Simulation summary

| compound | symmetry | case | method | remark | result | experiment |
|---|---|---|---|---|---|---|
| InB3N2As2 | R3m | at 8 GPa | PET-OMat-S (machine-learned potential) | - | average volume per atom 11.9 Å3/atom | - |
| ilmenite cadmium titanate | - | (0001) biaxial strain, ε = -1% | GGA-PBEsol | without LO-TO splitting | maximum zone-center phonon frequency (no LO-TO splitting) 686 cm^-1 | unstrained CdTiO3 (R-3): highest zone-centre phonon = 694 cm⁻¹ (powder, Raman spectroscopy) |